Task: estimate the DFT-HSE06 result for BeZnSiGeAs4 [C2].
Answer: calculated bandgap 1.43 eV

Q: What does rev-vdW-DF2 give for As substituting for Ge (next to 1 Ga and 2 Ge) in Ca3Ga2Ge4 [C2/m] (1 in 12) (remark: doubtful: it includes the strain energy of another functional's geometry)?
A: The substitution energy is -0.17 eV.

Q: What does DFT-r2SCAN give for Pt6SiGe [Cm]?
A: The atomic volume is 15.2 Å³ per atom.

Task: estimate the DFT (LDA) result for a (10-10)-oriented Ti6SnSb2 surface [P-62m] (d_slab = 12.4 Å) (remark: doubtful: it includes the strain energy of another functional's geometry).
Answer: surface energy γ 1.84 J m⁻²

Q: What does rev-vdW-DF2 give for VCr5Pd2 [P-4m2]?
A: The atomic volume is 12.6 Å³ per atom.

Task: estimate the mBEEF result for Ni replacing Se (3-fold site) in Bi2Se3O10 [C2/c] (1 out of 6).
Answer: total magnetic moment per cell 4 μ_B and largest local spin magnetic moment μ_spin 1.908 μ_B

Task: estimate the DFT-HSE06 result for Sn substituting for Si (site 5 of 5) in CaSi2O5 [P-1] (1 in 8).
Answer: substitution energy 5.45 eV

Q: What does DFT-PBEsol give for Ge replacing N in La4N2Se3 [C2/c] (12.5% Ge-doped) (remark: doubtful: this method may have relaxed the cell to another structure than the given one)?
A: The total magnetic moment per cell is 0.398 μ_B and the largest local spin magnetic moment μ_spin is 0.011 μ_B.

In the lab, bulk LaNbO4 (monoclinic fergusonite, C2/c) shows a band gap of 4.35 eV (powder, UV-vis diffuse reflectance).
Task: estimate the DFT-HSE06 result for a (010)-oriented LaNbO4 surface [P2/c] (d_slab = 5.7 Å).
Answer: calculated bandgap 5.91 eV

Q: What does optPBE-vdW give for TiTaCo6 [Pmm2]?
A: The density of states within about 0.4 eV of the Fermi energy is 1.151 states/eV per atom, the near-EF spin polarization is -43.99 % and the largest local spin magnetic moment μ_spin is 1.172 μ_B.

Task: estimate the r2SCAN+D3(BJ)-ATM result for TiPd2Au4 [C2/m].
Answer: density of states within about 0.4 eV of the Fermi energy 0.473 states/eV per atom

Q: What does DFT-HSE06 give for Na replacing Sc in AlB2-type ScB2 [P6/mmm] (1 out of 8)?
A: The substitution energy is 4.32 eV.

Q: What does BLYP give for Ca2Pd2Bi [C2/c]?
A: The calculated bandgap is 0.00 eV.

Q: What does TM give for a neutral Zn vacancy (site 3 of 3) in Sr2Zn4GaSn3 [P-4m2] (30-atom cell, from the pure elements) (remark: doubtful: it includes the strain energy of another functional's geometry)?
A: The defect formation enthalpy ΔHf is 0.53 eV.

Q: What does HSEsol give for the (110) surface of Ba8ZnGa2 [C2/m] (16.4 Å film)?
A: The density of states within about 0.2 eV of the Fermi energy is 0.775 states/eV per atom.

Q: What does DFT-HSE06 give for Hg replacing Zn in CdZnTe2 [P3m1] (1 out of 9)?
A: The substitution energy is 0.61 eV.

Q: What does r2SCAN+rVV10 give for a (10-11)-oriented Ni2AgSn4 surface [R-3m] (d_slab = 10.9 Å)?
A: The density of states within about 0.2 eV of the Fermi energy is 0.391 states/eV per atom.

Task: estimate the r2SCAN-L result for S replacing O in rutile-type WO2 (25% S-doped).
Answer: density of states within about 0.4 eV of the Fermi energy 0.333 states/eV per atom

Q: What does HSE06+D3(BJ) give for N2SI2 [P21/c]?
A: The calculated smallest direct gap is 2.741 eV.

Q: What does DFT (LDA) give for NiCu2Al [I-4m2]?
A: The atomic volume is 11.2 Å³ per atom.

Q: What does DFT-r2SCAN give for MgCdGa7 [Imm2]?
A: The density of states within about 0.4 eV of the Fermi energy is 0.341 states/eV per atom, the highest Gamma-point phonon wavenumber of the calculated cell is 214.2 cm-1 and the ΔE_mix vs. I4/mmm MgCd8 and I4/mmm MgGa8 is 10.42 meV/atom.

Q: What does DFT-r2SCAN give for a neutral Ni vacancy defect (site 1 of 3) in VNi7 [P-6m2] (24-atom supercell) (remark: doubtful)?
A: The average displacement of first-nearest-neighbor atoms away from the defect site is -0.023 Å and the displacement d_max of the most displaced host atom is 0.031 Å.

Q: What does DFT-HSE06 give for NiPtTe10 [C2/m] (remark: doubtful: it includes the strain energy of another functional's geometry)?
A: The ΔE_mix vs. P2/m PtTe5 and P2/m NiTe5 is 3.717 meV/atom.

Task: estimate the DFT-PBEsol result for InGa2B2Sb5 [R3m].
Answer: atomic volume 25.1 Å³ per atom